Simulation summary

crystal; symmetry; case; theory; result; measured
CoCuSeCl; I212121; -; a test of r2SCAN's magnetic order (no splitting calculated); HSE06 mean altermagnetic band splitting 0.000 eV; -
Sn4SrKCs; R3m; -; GGA-PBE; "theoretical density 4.48 g/cc; energy relative to competing phases 47 meV atom⁻¹; atomisation energy per atom 2.63 eV per atom"; -
AlLiNa2F6; P21/c; -; GGA-PBE; formation energy from the elements -3.15 eV per atom; -
ordered Mg1.5Zn1.5N2; Pmc21; -; HSE; formation energy from the elements -0.39 eV per atom; -
Sn2Ag2Sm; I4/mmm; -; the Hubbard-I limit (on PBEsol, with multiplets scaled to measurement); "unoccupied 4f state energy measured from the Fermi energy 0.27 eV; Ln valence from DFT+Hubbard-I 3"; -
Ti2CeSi2C; P4/mmm; -; GGA-PBE; magnetic moment per atom 0.00 μB/atom; -
strontium calcium orthosilicate (SrCaSiO4); Pnma; -; r²SCAN; "theoretical density 4.01 g/cc; energy relative to competing phases 10 meV atom⁻¹; atomisation energy per atom 6.15 eV per atom"; SrCaSiO4 (α'L, Pna21): density = 3.946 g/cm³ (X-ray density)
YCrOTe2; C2/m; -; r²SCAN; formation energy from the elements -1.74 eV per atom; -
Pt2OsTi; P4/mmm; -; r²SCAN; "shear modulus 171 GPa; modulus of elasticity 427 GPa"; -
Y2La4O9; C2/m; -; GGA-PBE; "theoretical density 6.03 g/cc; energy relative to competing phases 35 meV atom⁻¹; atomisation energy per atom 7.00 eV per atom"; -
Na4Ni2Sn5O14; C2; -; r2SCAN+U; "maximum magnetic moment on an individual atom 1.70 Bohr magnetons; μ_0M 0.00 T; energy change from FM to the most stable non-FM ordering -1 meV per magnetic atom"; -
NdOs2P2; I4/mmm; -; r²SCAN; atomic volume 17.2 Å³ per atom; -
P2OSF4; P21/m; -; r2SCAN+rVV10; formation energy from the elements -2.06 eV per atom; -
CaFe(CN)2; R-3m; -; r²SCAN; atomic volume 15.6 Å³ per atom; -
ZrSe2S; P21/m; -; r²SCAN; atomic volume 23.9 Å³ per atom; -
Nb3Ti3Hf2Ge2; I-4m2; -; r²SCAN; atomic volume 17.8 Å³ per atom; -
GaCo4Fe2As; P4/mmm; -; r²SCAN; "maximum magnetic moment on an individual atom 3.13 Bohr magnetons; μ_0M 1.50 T; magnitude of the spin polarisation P at the Fermi energy 100 %; energy change from FM to the most stable non-FM ordering 236 meV per magnetic atom"; -
NiLu; Pnma; -; r²SCAN; formation energy from the elements -0.45 eV per atom; formation enthalpy = -94.59 kJ/mol, or -0.4902 eV/atom (powder, high-temperature direct synthesis calorimetry)
Fe4K13O17; I-4; -; r2SCAN+U; magnetic moment per atom 0.00 μB/atom; -
V2CaO5; Cmcm; -; r2SCAN+U+rVV10; atomic volume 14.3 Å³ per atom; -
AuGdBaTe3; Cmcm; -; GGA-PBE; magnetic moment per atom 0.00 μB/atom; -
platinic oxide (PtO2); P-31m; ISPIN = 1; r2SCAN+rVV10; "theoretical density 11.89 g/cc; atomisation energy per atom 4.51 eV per atom"; PtO2 (P-3m1): density = 10.2 g/cm³
CsPb2InO6; C2/m; -; r²SCAN; "theoretical density 6.06 g/cc; energy relative to competing phases 7 meV atom⁻¹; atomisation energy per atom 3.90 eV per atom"; -
Co5Fe4Ti; P4/m; -; r²SCAN; atomic volume 11.8 Å³ per atom; -
GaAgBr4; C2221; -; r²SCAN; formation energy from the elements -0.81 eV per atom; -
MgSiF6; P312; -; G0W0@r2SCAN, before the exciton; computed G0W0 band gap without excitonic effects 13.58 eV; -
SiH2S; C2/m; -; r2SCAN+rVV10; magnetic moment per atom 0.00 μB/atom; -
potassium borofluoride (KBF4); I-42m; -; GGA-PBE; "theoretical density 2.10 g/cc; energy relative to competing phases -240 meV atom⁻¹; atomisation energy per atom 4.98 eV per atom"; KBF4 (orthorhombic, Pnma): density = 2.498 g/cm³ (293 K)
manganese(II) selenate (MnSeO4); Cmcm; -; GGA-PBE; "theoretical density 4.01 g/cc; energy relative to competing phases 304 meV atom⁻¹; atomisation energy per atom 4.09 eV per atom"; density = 4.175 g/cm³ (α, NiSO4 type, X-ray density)
CaCl2; Fm-3m; -; a fit to the RPA's screening (on r2SCAN's bands); range-separation parameter of the model dielectric function 1.32 Å⁻¹; -
Mn3GeN4; I-42m; -; r²SCAN; atomic volume 11.4 Å³ per atom; -
aurous chloride (AuCl); Cmme; -; r2SCAN+D4; atomic volume 25.0 Å³ per atom; -